First-principles data

rhombohedral Fe2CoSiO6 (space group R3)
functional: r2SCAN+U
largest atom-resolved magnetic moment: 3.93 μB
magnetic polarization J: 0.86 T
ferromagnetic stabilization energy relative to the lowest competing magnetic order: -58 meV per magnetic atom

tetragonal CrCaCl4 (space group I4/mcm)
functional: r2SCAN+rVV10
largest atom-resolved magnetic moment: 3.40 μB
magnetic polarization J: 0.00 T
ferromagnetic stabilization energy relative to the lowest competing magnetic order: -11 meV per magnetic atom

tetragonal KN3
functional: r2SCAN+rVV10
crystallographic density Dx: 2.13 g/cm³
decomposition energy ΔEd (compound minus competing phases): -36 meV per atom
energy of cohesion: 4.07 eV/atom
lab value: density = 2.04 g/cm³ (body-centred tetragonal)

hexagonal ThOCl2 (space group P6_3/mmc)
functional: rev-vdW-DF2
formation energy: -3.01 eV/atom
lab value: ThOCl2 (Pbam): formation enthalpy = -1232.2 kJ/mol (298 K)

tetragonal BeTa2 (space group I4/mcm)
functional: DFT (PBE)
calculated electronic band gap: 0.00 eV

FePdF6 (space group P-1)
functional: a test of r2SCAN+U's magnetic order (no splitting calculated)
average altermagnetic spin splitting (HSE06): 0.000 eV

hexagonal RbSb4O6I (space group P6/mmm)
functional: HSE06 hybrid DFT
magnetic moment: 0.00 μ_B/atom

tetragonal Ta2ScRbO7 (space group I-4m2)
functional: r2SCAN meta-GGA
calculated electronic band gap: 2.62 eV

Cr3PtN (space group Pm-3m)
functional: DFT (PBEsol)
magnetic moment: 0.18 μ_B/atom

monoclinic NaZrO5As (space group C2/c)
functional: r2SCAN+rVV10
rigidity modulus: 41.1 GPa
modulus of elasticity: 104 GPa

cubic Ni2LiSi (space group Fm-3m)
functional: DFT-LDA
magnetic moment: 0.00 μ_B/atom

monoclinic TcMoNa2O6 (space group P2_1/c)
functional: r2SCAN+rVV10
magnetic moment: 0.00 μ_B/atom

TlBaInThTe5 (space group Cmc21)
functional: r2SCAN+rVV10
magnetic moment: 0.00 μ_B/atom

orthorhombic AuPtLa (space group Ima2)
functional: r2SCAN+rVV10
compression modulus: 104 GPa

RbLi2Bi (space group Fm-3m)
functional: r2SCAN+rVV10
formation energy: -0.48 eV/atom

tetragonal Mn2CaN2 (space group I4/mmm)
functional: r2SCAN+rVV10
formation energy: -0.65 eV/atom

tetragonal Ga4NiSiS4 (space group I-4)
functional: r2SCAN meta-GGA
crystallographic density Dx: 4.23 g/cm³
energy of cohesion: 3.75 eV/atom

rhombohedral FeMnLiF6 (space group R3)
functional: HSE06 hybrid DFT
cell volume per atom: 12.2 Å³/atom

tetragonal GaCu2TlSe4 (space group I-42m)
functional: r2SCAN meta-GGA
cell volume per atom: 23.7 Å³/atom

hexagonal Bi2InAu2 (space group P6_3/mmc), spin polarisation off
functional: r2SCAN meta-GGA
crystallographic density Dx: 11.72 g/cm³
energy of cohesion: 2.79 eV/atom
N(EF): 0.37 per eV per atom

triclinic Mn2Rb3Ge2O8 (space group P1)
functional: DFT (PBE)
crystallographic density Dx: 3.84 g/cm³
decomposition energy ΔEd (compound minus competing phases): 52 meV per atom
energy of cohesion: 4.46 eV/atom

orthorhombic Ni2K3O4 (space group Cmcm)
functional: DFT (PBE)
cell volume per atom: 16.7 Å³/atom
lab value: volume = 16.02 Å³/atom (diffraction)

tetragonal FeCa2O3Br (space group P4/nmm)
functional: r2SCAN+rVV10
magnetic moment: 0.00 μ_B/atom

3R-NiAgO2
functional: r2SCAN+U
largest atom-resolved magnetic moment: 1.26 μB
magnetic polarization J: 0.25 T
absolute DOS spin polarization at EF: 100 %
ferromagnetic stabilization energy relative to the lowest competing magnetic order: 22 meV per magnetic atom
lab value: NiAgO2 (2H delafossite, charge-ordered tripled cell, P6322): ordered moment = 1.552 μB (for Ni, 4 K, neutron powder diffraction)

monoclinic NbAg2RbS4 (space group C2/m)
functional: r2SCAN meta-GGA
formation energy: -0.84 eV/atom

cubic Sn3Pt13 (space group Im-3m)
functional: DFT (PBE)
cell volume per atom: 16.5 Å³/atom

triclinic Sb2B4O9 (space group P1)
functional: DFT (PBE)
calculated electronic band gap: 4.40 eV

tetragonal Ga2Pt4Na (space group P4_2/mnm)
functional: r2SCAN meta-GGA
cell volume per atom: 17.0 Å³/atom

hexagonal Hg2NBr
functional: r2SCAN+rVV10
crystallographic density Dx: 7.67 g/cm³
decomposition energy ΔEd (compound minus competing phases): 391 meV per atom
energy of cohesion: 1.81 eV/atom

orthorhombic Ba2SbCl3 (space group Pnma)
functional: HSEsol
cell volume per atom: 30.1 Å³/atom

Fe4Co5Ge3 (space group Pmmm)
functional: r2SCAN meta-GGA
crystallographic density Dx: 8.76 g/cm³
decomposition energy ΔEd (compound minus competing phases): 62 meV per atom
energy of cohesion: 4.62 eV/atom
N(EF): 0.25 per eV per atom

hexagonal Cu2Ba2H5Br (space group P6_3/mmc)
functional: HSE06 hybrid DFT
calculated electronic band gap: 3.28 eV